When a (10-10) slab of ScZrIn (#194) (film thickness 17.3 Å) is calculated with rev-vdW-DF2 (remark: doubtful: the cells may differ in a second way, such as a distortion that only some of them made, so their differences needn't come from the stated change), the density of states within about 0.2 eV of the Fermi level is 1.163 states/eV per atom.

We ran HSEsol on a (110) slab of Ru2CoNi2Al5 (#99) (film thickness 4.2 Å) and found that its density of states within about 0.2 eV of the Fermi level is 0.417 states/eV per atom.

When the (100) surface of PtAg3 (I4/mmm) (8.1 Å film) is calculated with vdW-DF3-opt1, the density of states within about 0.2 eV of the Fermi level is 0.308 states/eV per atom.

When TiCo2Sn (#123) is calculated with LDA, the density of states within about 0.2 eV of the Fermi level is 0.988 states/eV per atom, the mean Fermi velocity is 1.945 10⁵ m/s, the spin polarisation near the Fermi level is -13.59 % and the largest spin moment on one atom is 0.521 μB. Experiment gives TiCo2Sn (Fm-3m) an ordered moment of 1.03 μB (for Co, Moment per Co).

When a (001) slab of NiAu (#129) (film thickness 13.9 Å) is calculated with optPBE-vdW, the density of states within about 0.2 eV of the Fermi level is 1.046 states/eV per atom, the spin polarisation near the Fermi level is -59.69 % and the largest spin moment on one atom is 0.479 μB.

When the (100) surface of Au4InSi (P-1) (8.9 Å film) is calculated with HSE06 (remark: doubtful: the cells may differ in a second way, such as a distortion that only some of them made, so their differences needn't come from the stated change), the density of states within about 0.2 eV of the Fermi level is 0.299 states/eV per atom.

When a (010) slab of Pd5NiGeSi2 (#38) (film thickness 11.3 Å) is calculated with r2SCAN+rVV10, the density of states within about 0.2 eV of the Fermi level is 0.256 states/eV per atom.

When SrNiAs2 (#63) is calculated with HSE06 (remark: doubtful), the density of states within about 0.2 eV of the Fermi level is 0.253 states/eV per atom.

We ran optB88-vdW on a (111) film of SrTl3 (~8 Å thick) (remark: doubtful: the k-mesh, or the interpolation on it, may be too coarse) and found that its density of states within about 0.2 eV of the Fermi level is 0.802 states/eV per atom.

When Ti5Fe4Ga (#123) is calculated with PBEsol, the density of states within about 0.2 eV of the Fermi level is 0.611 states/eV per atom, the shear modulus (Hill average) is 80.96 GPa, the Young's modulus (Hill average) is 211.8 GPa, the elastic constant C11 is 341.1 GPa, the elastic constant C12 is 88.97 GPa and the elastic constant C13 is 144.1 GPa.

We ran r2SCAN on a (100) film of Ca2Ir2In (about 10 Å thick (on the ordered crystal's own axes)) and found that its density of states within about 0.2 eV of the Fermi level is 0.458 states/eV per atom.

When a (100) slab of Lu2Cu2In (#127) (film thickness 3.6 Å) is calculated with HSE06, the density of states within about 0.2 eV of the Fermi level is 0.637 states/eV per atom.